Calculated properties

compound	symmetry	case	theory	remark	result	observed
Sr3V2O8	C2	(100) surface, 4.4 Å film	hybrid DFT (HSE06)	-	electron affinity 1.3 eV	-
Rh₄Sc₂SnZn	R3̄m, no. 166	-	hybrid DFT (HSE06)	-	density of states within about 0.2 eV of the Fermi level 0.124 states/eV per atom	-
Cs₂F₆IrK	Fm3̄m, no. 225	(110) face, slab thickness = 12.8 Å	WC	-	electron affinity 1.7 eV	-
Ga₄In₄S₃Se₅	P3m1, no. 156	neutral indium vacancy (site 4 of 4), pure-element reservoirs, 48-atom supercell	r2SCAN+D3(BJ)	doubtful: it includes the strain energy of another functional's geometry	defect formation energy 3.3 eV	-
Mn3Si	Fm-3m	neutral Si vacancy, 32-atom cell	LAK	-	density of states within about 0.4 eV of the Fermi level 0.597 states/eV per atom; spin polarisation near the Fermi level 36.30 %; net spin moment of the cell 52.15 μB; largest spin moment on one atom 3.191 μB	-
CdO₃SnZn	P2₁/m, no. 11	-	DFT (r2SCAN)	-	mean electron mass 0.42 m_e	-
CuGa₆Pd₅	C2/m, no. 12	-	r2SCAN-L	-	density of states within about 0.4 eV of the Fermi level 0.296 states/eV per atom	-
Ba2CaIn2Sb4	C2/m	-	N12	-	density of states within about 0.2 eV of the Fermi level 0.209 states/eV per atom	-
hafnium monoboride	Cmcm, no. 63	(100) face, slab thickness = 10.5 Å	hybrid DFT (HSE06)	-	calculated band gap 0.0 eV	bulk HfB (cubic, Fm-3m): band gap = 0 eV (a metal, no gap)
La3Pt2NiZnSn2	Amm2	-	MACE-MPA-0 (machine-learned potential)	-	lowest optical phonon at the zone centre (negative if imaginary) 57.36 cm⁻¹	-
Al₂AsP	R3̄m, no. 166	neutral antisite arsenic on the phosphorus sublattice, pure-element reservoirs, 32-atom supercell	PET-OMAD-S (machine-learned potential)	-	defect formation energy 0.3 eV	-
CCrReSc₂Si₂	P1, no. 1	-	HSEsol	-	calculated band gap 0.0 eV	-
hafnium mononitride	P6₃/mmc, no. 194	-	hybrid DFT (HSE06)	doubtful: it includes the strain energy of another functional's geometry	energy of formation -1.7 eV/atom	HfN (Fm-3m): formation enthalpy = -373.6 kJ/mol (298 K, Kubaschewski thermochemical tables)
RbCO2	Pbam	(010) surface, 11.3 Å film	DFT-PBEsol	-	work function 3.8 eV	-
Ta2AgAl3	P63/mmc	neutral Al-on-Ag antisite, 36-atom cell, from the pure elements	r2SCAN-L	doubtful: it includes the strain energy of another functional's geometry	defect formation energy -0.4 eV	-
AgInBi	F-43m	(110) surface, 7.2 Å film	HSE03	doubtful: it includes the strain energy of another functional's geometry	surface energy 0.4 J/m2	-
AlGaMn₈Ti₂	P4̄m2, no. 115	-	DFT-PBEsol	-	density of states within about 0.4 eV of the Fermi level 1.249 states/eV per atom; energy of mixing from TiMn4Al and TiMn4Ga in the F-43m structure -0.482 meV/atom	-
LaAuO3	P21/m	(100) surface, 7.6 Å film	hybrid DFT (HSE06)	-	calculated band gap 3.3 eV	-
MoSe₄Ta	-	neutral selenium vacancy (next to 1 Mo and 2 Ta) in a sheet, 36 atoms/cell	DFT-PBEsol	-	density of states within about 0.4 eV of the Fermi level 0.481 states/eV per atom	-
AuBa₂O₄	I4/mmm, no. 139	(001) face, slab thickness = 6.4 Å	DFT-PBEsol	-	work function 3.3 eV	-
ThZn₄	I4/mmm, no. 139	(100) face, slab thickness = 4.2 Å	optPBE-vdW	doubtful: it includes the strain energy of another functional's geometry	surface energy 1.2 J/m2	-
AgSe₂Tm	P2₁2₁2₁, no. 19	-	PET-OMat-S (machine-learned potential)	-	volume 24 Å³/atom	-
Rb2KTaNb2O9	P3m1	-	AM05	-	hole mass (harmonic mean over directions) 1.606 m_e; energy of mixing from Rb2KNb3O9 and Rb2KTa3O9 in the P3m1 structure 2.185 meV/atom	-
YSc6InN8	C2/m	Si substituting for N (next to 4 Sc and 2 Y), 1 in 16	r2SCAN+rVV10	doubtful: a missing or small moment may come from starting with too little spin, or none	calculated gap between filled and empty levels 0.000 eV	-